DFT results

| compound | symmetry | system | method | remark | result | lab value |
|---|---|---|---|---|---|---|
| cubic niobium(IV) carbide | - | shear strain of +3.38% between the [110] and [001] directions | vdW-DF2 | doubtful: the differences between the cells may be largely numerical noise or rounding | DOS within ~0.2 eV of EF 0.410 states/eV per atom; avg. Fermi velocity vF 7.284 10⁵ m/s | - |
| Mo7Cu | I4/mmm | - | TM | - | DOS within ~0.2 eV of EF 0.907 states/eV per atom | - |
| Al1 Co2 Fe1 | P4/mmm | - | rMS-RPBEl | - | DOS within ~0.2 eV of EF 0.252 states/eV per atom; avg. Fermi velocity vF 5.351 10⁵ m/s; near-EF spin polarization 58.08 %; largest atomic spin magnetic moment 2.797 Bohr magnetons | CoFe0.5Al0.5 (Pm-3m): ordered moment 2.68 μB (film, 10 nm, for Fe, 300 K, XMCD sum rules) |
| Ge1 Hf3 N1 | Cmcm | -1.6% isotropic strain within the (100) plane | PBEsol | - | DOS within ~0.2 eV of EF 0.389 states/eV per atom; strain energy 7.209 meV atom⁻¹; average in-plane normal stress (+ tensile, − compressive) -4.584 GPa | - |
| Ca8 Ir1 | Fm-3m | - | PBEsol | doubtful | DOS within ~0.2 eV of EF 0.708 states/eV per atom | - |
| Au1 Ba5 Zn4 | P4/mmm | uniaxially strained by -0.75% along [100] | BEEF-vdW | - | DOS within ~0.2 eV of EF 0.912 states/eV per atom | - |
| Ca2 Ir4 Si3 Ta1 | P-4m2 | - | MS-B86bl | - | DOS within ~0.2 eV of EF 0.572 states/eV per atom | - |
| Pb1 Se1 Ti1 | P4/nmm | - | LDA | - | DOS within ~0.2 eV of EF 0.593 states/eV per atom | - |
| MnFeCo3PtNi2 | P2/m | +1.2% biaxial strain in the (001) plane | PBEsol | - | DOS within ~0.2 eV of EF 1.105 states/eV per atom; near-EF spin polarization -20.52 %; largest atomic spin magnetic moment 2.999 Bohr magnetons; strain energy 3.903 meV atom⁻¹; average in-plane normal stress (+ tensile, − compressive) 4.735 GPa | - |
| Bi1 Ir1 Ti6 | Pm-3 | at 6 GPa | PBEsol | - | DOS within ~0.2 eV of EF 1.092 states/eV per atom | - |
| La1 Ni1 Pt1 Sc1 Zn4 | Amm2 | - | HSE06 | - | DOS within ~0.2 eV of EF 0.342 states/eV per atom | - |
| Ni7Ge | P-6m2 | - | rVV10 | - | DOS within ~0.2 eV of EF 1.605 states/eV per atom; near-EF spin polarization -63.26 %; largest atomic spin magnetic moment 0.600 Bohr magnetons | - |
| Cs2 I6 Nb1 | Fm-3m | +2.4% isotropic strain within the (110) plane | PBEsol | doubtful: a missing or small moment may come from starting with too little spin, or none | DOS within ~0.2 eV of EF 1.023 states/eV per atom | - |
| cubic perovskite SrVO3 | - | shear strain of +4.5% between the [110] and [001] directions | LDA | - | DOS within ~0.2 eV of EF 0.304 states/eV per atom | - |
| Au6 Ti1 Y2 | P6/mmm | - | HISS | doubtful | DOS within ~0.2 eV of EF 0.517 states/eV per atom | - |
| NbSiC2 | R3m | - | r2SCAN | - | DOS within ~0.2 eV of EF 0.445 states/eV per atom; avg. Fermi velocity vF 3.362 10⁵ m/s | - |
| SRO (SrRuO3) | I4/mcm | +1.2% isotropic strain within the (100) plane | r2SCAN | - | DOS within ~0.2 eV of EF 0.263 states/eV per atom; near-EF spin polarization -79.62 %; largest atomic spin magnetic moment 1.453 Bohr magnetons; strain energy 3.011 meV atom⁻¹; average in-plane normal stress (+ tensile, − compressive) 3.595 GPa | unstrained SrRuO3 (perovskite, Pnma): ordered moment 1.4 μB (for Ru, neutron diffraction) |
| Ge2 Mn3 Pb1 | P6/mmm | - | HSE06 | - | DOS within ~0.2 eV of EF 0.496 states/eV per atom; near-EF spin polarization -12.69 %; largest atomic spin magnetic moment 3.331 Bohr magnetons | - |
| Ag1 In2 Sb1 | Amm2 | - | OFR2 | doubtful | DOS within ~0.2 eV of EF 0.281 states/eV per atom | - |
| Ti2HfMoC4 | C2/m | - | optB88-vdW | - | DOS within ~0.2 eV of EF 0.343 states/eV per atom | - |
| Al2 Cu1 In1 O5 | P3m1 | fixed Sc2CuInO5 cell | rev-vdW-DF2 | - | DOS within ~0.2 eV of EF 0.403 states/eV per atom; largest atomic spin magnetic moment 0.088 Bohr magnetons | - |
| Al2 Co1 Mn1 Pd2 Ti2 | P-4m2 | - | LDA | - | DOS within ~0.2 eV of EF 0.626 states/eV per atom | - |
| Ga1 Na1 Te2 | R-3m | - | LDA | - | DOS within ~0.2 eV of EF 0.326 states/eV per atom; avg. Fermi velocity vF 4.955 10⁵ m/s | - |
| InGaSSe2 | P3m1 | - | optB88-vdW | - | DOS within ~0.2 eV of EF 0.188 states/eV per atom | - |
| Ag1 Sc2 | I4/mmm | - | AM05 | - | DOS within ~0.2 eV of EF 1.887 states/eV per atom; avg. Fermi velocity vF 1.948 10⁵ m/s | - |
| Nb5 Ta1 | P-62m | fixed Hf5Ta cell | r2SCAN | - | DOS within ~0.2 eV of EF 1.707 states/eV per atom | - |
| Fe1 Ge2 Sc1 Zr1 | C2/m | - | TM | - | DOS within ~0.2 eV of EF 0.694 states/eV per atom | - |
| B19 TiAu | Pmma | at 10 GPa | LDA+SOC | - | DOS within ~0.2 eV of EF 1.058 states/eV per atom; largest atomic spin magnetic moment 0.307 Bohr magnetons; largest orbital moment magnitude on any atom 0.005 Bohr magnetons | TiAu (Pmma): ordered moment 0.15 μB (for Ti, at 2 K, by neutron diffraction, on a polycrystal) |
| Sn4GeSiC2 | Pm | +3% uniaxial strain along [100] | rMS-RPBEl | - | DOS within ~0.2 eV of EF 0.223 states/eV per atom | - |
| S2 Se4 Ta2 Zr1 | P3m1 | - | rev-vdW-DF2 | - | DOS within ~0.2 eV of EF 0.654 states/eV per atom | - |
| Ti2TaC | P63/mmc | - | HSE03 | - | DOS within ~0.2 eV of EF 0.719 states/eV per atom | - |
| Co3 Nb1 Ru1 Ta1 | R3m | +0.8% isotropic strain within the (11-20) plane | PBEsol | - | DOS within ~0.2 eV of EF 1.478 states/eV per atom; near-EF spin polarization -1.52 %; largest atomic spin magnetic moment 0.168 Bohr magnetons; strain energy 2.060 meV atom⁻¹; average in-plane normal stress (+ tensile, − compressive) 3.677 GPa | - |